We ran DFT-HSE06 on FeO<sub>3</sub>Rb<sub>3</sub> [C2/m, No. 12] and found that its calculated direct band gap is 3.53 eV.
We ran DFT-r2SCAN on Bi<sub>3</sub>CaO<sub>6</sub> [R-3, No. 148] and found that its magnetic moment per atom is 0.00 Bohr magnetons per atom.
When the (011) facet of HgS<sub>2</sub>Sc<sub>4</sub> [Cmcm, No. 63] is calculated with DFT-r2SCAN, the specific surface energy is 1.20 J/m².
In the lab, CuGaTe2 (I-42d) shows a thermal conductivity of 5.5 W/(m K) (polycrystal, 97% dense, 300 K, absolute steady-state method). We ran DFT-HSE06 on chalcopyrite copper gallium telluride (temperature: 300) and found that its c-axis lattice thermal conductivity at room temperature from the Boltzmann transport equation with HSE06 is 10.24 W/(m K).
In the lab, CaF2 (Fm-3m) shows a surface energy of 0.45 J/m² (experimental). We ran r²SCAN+rVV10 on the (010) facet of calcium fluoride [Pnma, No. 62] and found that its specific surface energy is 0.89 J/m².
When the (0001) facet of GaMg<sub>2</sub>O<sub>6</sub>Sb [R3, No. 146] is calculated with DFT-r2SCAN, the specific surface energy is 1.10 J/m².
We ran r²SCAN+rVV10 on aluminum arsenate [P3<sub>1</sub>21, No. 152] and found that its calculated band gap is 5.00 eV.
When S<sub>4</sub>SiSr<sub>2</sub> [P2<sub>1</sub>, No. 4] (temperature: 600, bands: hse06, carriers: holes, doping: 19) is calculated with phonons at Γ and the response to a field (r²SCAN+rVV10), the effective polar optical phonon energy ħω_po is 23 meV.
We ran DFT-r2SCAN on Al<sub>7</sub>Ca<sub>3</sub>Cu<sub>2</sub> [R-3m, No. 166] and found that its magnetic moment per atom is 0.00 Bohr magnetons per atom.
When B<sub>2</sub>Fe<sub>2</sub>Y [I4/mmm, No. 139] is calculated with DFT-r2SCAN (remark: the magnetic order is undecided), the maximum local magnetic moment is 1.69 μB, the volume magnetization μ<sub>0M</sub> is 0.57 T, the absolute DOS spin polarization at E<sub>F</sub> is 8 % and the magnetic energy difference ΔE = E<sub>other</sub> − E<sub>FM</sub> (lowest-energy other order) is 0.0 meV per magnetic atom.
When B<sub>6</sub>Nb<sub>3</sub>Ti<sub>2</sub> [Cmmm, No. 65] is calculated with DFT-r2SCAN, the volume per atom is 10.5 Å3/atom.
We ran DFT-r2SCAN on stannite CuGaSe<sub>4</sub>Zn<sub>2</sub> [I-42m, No. 121] and found that its volume per atom is 22.3 Å3/atom.